Calculated properties

With MACE-MPA-0 (machine-learned potential), we obtain for Ni3PdGeSi [Pmma] a formation energy per atom of -0.39 eV atom⁻¹. Calculations on ordered PbSe0.6Te0.4 [C2/m] ((001) plane strained biaxially by -0.5%) with PET-MAD-S 1.6 (machine-learned potential) yield an energy difference ΔE with respect to the unstrained lattice of 0.374 meV atom⁻¹ and an average in-plane normal stress (+ tensile, − compressive) of -0.373 GPa. With DFT-PBEsol, we obtain for SnEuO2S [P4/mmm] a ρ_calc of 6.584 g/cm³, an average nearest-neighbor distance of 2.312 angstrom, a unit-cell parameter a of 4.099 angstrom, a lattice parameter c of 5.024 angstrom and a mean bond length between the Sn site and its 4 nearest neighbours of 2.050 angstrom. With DFT-PBEsol, we obtain for Ga2Tl2SeTe3 [Pmm2] (P = 4.5 GPa) a N(E) within ~0.2 eV of E_F of 0.402 states/eV per atom. Calculations on MoWS3Te [P3m1] with DFT-PBEsol (remark: doubtful: it includes the strain energy of another functional's geometry) yield a formation energy per atom of -0.68 eV atom⁻¹. With r2SCAN+D3(BJ), we obtain for wurtzite MgTe ((0001) plane strained biaxially by +1.2%) a cell volume per atom of 33.6 Å³ per atom. When unstrained MgTe (P63mc) is measured, the volume is 33.00 Å³/atom (diffraction). With GW (G0W0@PBE), we obtain for NbScO4 [P-4m2] a computed lowest direct bandgap of 3.191 eV. In the lab, NbScO4 (monoclinic wolframite-type, P2/c) shows a band gap of 4.8 eV (powder, UV-vis diffuse reflectance). With hybrid DFT (HSE06), we obtain for a two-dimensional crystal of ordered SnS0.5Se1.5 (in the W2SSe3 lattice) (remark: doubtful: a control may not isolate what it is meant to, or may not be quite as described) a computed electronic band gap of 0.00 eV. With DFT-PBEsol, we obtain for a two-dimensional crystal of Bi2SnTe4 a min. optical phonon freq. at Γ (imag. as negative) of 27.42 cm-1. With DFT (LDA), we obtain for CdCaS2O8 [Amm2] (+2.4% axial strain along [100] at fixed cross-section) (remark: doubtful) an orientationally averaged effective hole mass (harmonic average) of 3.323 m₀. With RPBE, we obtain for MnBaO2S [P4/mmm] (in the BaTiO2S lattice) a magnetic moment per atom of 0.66 μB/atom. Calculations on Nb2AsP3 [Cm] (-0.75% uniaxial strain along [001]) with DFT-PBE yield a d_max from P to its first coordination shell of 2.966 angstrom and an average transverse strain of 0.162 %. Calculations on Zr2HfPb3O9 [Cmmm] with DFT-PBEsol yield a cell volume per atom of 14.1 Å³ per atom. With GLLB-SC, we obtain for InPS4 [I-4] an electron effective mass m* of 0.48 m₀. Calculations on Ca4PBiO [I4mm] ((100) plane strained biaxially by +0.5%) with optB88-vdW yield a computed electronic band gap of 1.11 eV. With hybrid DFT (HSE06), we obtain for a two-dimensional crystal of SnHfS2Se2 (uniaxially strained in-plane by +2%, normal to a shortest lattice vector, remaining dimensions unchanged) a computed lowest direct bandgap of 1.218 eV. With PET-OMat-S (machine-learned potential), we obtain for AlTi3C2 [P63/mmc] ((0001) plane strained biaxially by -0.75%) a cell volume per atom of 12.6 Å³ per atom. With DFT (r2SCAN), we obtain for K4CrPtF12 [R-3m] a largest local spin magnetic moment μ_spin of 1.650 Bohr magnetons. With DFT-PBEsol, we obtain for CsInCl2 [Cmcm] a min. optical phonon freq. at Γ (imag. as negative) of -54.66 cm-1. With DFT-PBEsol, we obtain for BaSi6N8 [Imm2] a computed lowest direct bandgap of 3.576 eV. With DFT (r2SCAN), we obtain for ordered Si0.5Ge0.5O2 [I41md] ([001] axis strained uniaxially by +1%) an energy difference ΔE with respect to the unstrained lattice of 1.441 meV atom⁻¹ and a uniaxial tensile stress (negative in compression) of 5.364 GPa. With DFT-PBE, we obtain for Ni6HfGe3Si3 [P-6m2] (-2.25% (0001) biaxial strain, out-of-plane dimension fixed) a N(E) within ~0.4 eV of E_F of 0.559 states/eV per atom. With RPBE, we obtain for InAlN2 [Cm] (+3% uniaxial strain along [100]) (remark: doubtful) an orientationally averaged effective hole mass (harmonic average) of 0.415 m₀. With DFT (r2SCAN), we obtain for ordered Ta0.25Nb0.75P [C2] (remark: doubtful: it includes the strain energy of another functional's geometry) a formation energy per atom of -1.05 eV atom⁻¹.